Calculated properties

* rhombohedral MoTiSi2 (#166): PBEsol volume 15.6 Å³/atom
* rhombohedral CrNbCSi (#160), biaxially strained by -1% in the (0001) plane: PET-OMat-S (machine-learned potential) volume 12.5 Å³/atom
* LaAg (Pm-3m): PBE volume 28.1 Å³/atom [experiment: volume = 26.58 Å³/atom (diffraction)]
* α-germanium monotelluride (#160), biaxially strained by +1.5% in the (0001) plane: revPBE volume 30.0 Å³/atom [experiment: unstrained GeTe (Fm-3m): volume = 27.16 Å³/atom (diffraction)]
* Pb2HfO4 (I4/mmm), at 4 GPa: PBEsol volume 15.0 Å³/atom
* monoclinic CaTlInN2 (#8): PBEsol volume 16.1 Å³/atom
* orthorhombic PbSnSe2 (#25): CHGNet 0.3.0 (machine-learned potential) (remark: doubtful) volume 28.9 Å³/atom
* rhombohedral Zr3O (#167): SevenNet-0 (machine-learned potential) volume 18.3 Å³/atom [experiment: volume = 17.83 Å³/atom (diffraction)]
* orthorhombic TiWO5 (#31), biaxially strained by +0.5% in the (001) plane: PET-OMAD-S (machine-learned potential) volume 13.2 Å³/atom
* rhombohedral scandium(III) selenide (#166): MACE-MPA-0+D3(BJ) (machine-learned potential) volume 23.0 Å³/atom
* monoclinic PdAu4Cu3Sn4 (#12), under uniaxial strain of +0.8% in the [010] direction: PET-OMAD-S (machine-learned potential) volume 17.9 Å³/atom
* tetragonal Ba2TiNbO6 (#123): PBE volume 13.6 Å³/atom